r²SCAN+rVV10 run on SbAl4PAs4 [#44], at p = 2 GPa finished: DOS near E_F (about ±0.2 eV) = 0.240 states/eV per atom
HSE06 run on Mg2CdZr [#123] finished: theoretical energy band gap = 0.00 eV
HSE06+D3 run on C18H12N4 [#2], at p = 1.5 GPa finished: a-axis length = 6.283 Å, lattice parameter b = 7.219 Å, c-axis lattice parameter = 7.820 Å, theoretical density = 1.426 g cm⁻³, mean nearest-neighbour (NN) spacing = 1.138 Å, min. H–1NN distance = 1.080 Å; vs experiment: C18H12N4 (P-1): a = 6.389, b = 7.608, c = 8.311 Å (single crystal, 295 K, single-crystal X-ray diffraction, on the paper's own axes)
PBEsol+DMFT run on Pt3V2S4Se6 [#156], +1.5% (0001) biaxial strain finished: largest screened d-shell local moment in the paramagnetic phase = 1.539 Bohr magnetons, max. instantaneous d moment = 2.159 Bohr magnetons, ratio of the quasiparticle effective mass to the band mass = 2.456
WC run on Rh2MnGa [#123] (remark: doubtful: it includes the strain energy of another functional's geometry) finished: formation energy from the elements = -0.46 eV/atom
r2SCAN run on NiRhV2 [#123] finished: volume = 12.6 Å³ per atom
r2SCAN run on Ga4NP2As [#8], -1.5% uniaxial strain parallel to [001] finished: volume = 18.1 Å³ per atom
LDA run on MnLi2Cl4 [#121] finished: minimum optical phonon frequency ω_min at the Γ point (imaginary modes negative) = 77.86 1/cm
HSE06 run on Fe7Ge [#139] finished: DOS near E_F (about ±0.2 eV) = 0.460 states/eV per atom, spin polarization near the Fermi level = -49.12 %, maximum spin magnetic moment on a single atom = 3.107 Bohr magnetons
PBEsol run on PdPtCoFe [#47] finished: theoretical energy band gap = 0.00 eV
PBEsol run on In2Rh [#70] finished: volume = 19.2 Å³ per atom
rev-vdW-DF2 run on SnHgAu2SSe3 [#8] finished: theoretical energy band gap = 0.00 eV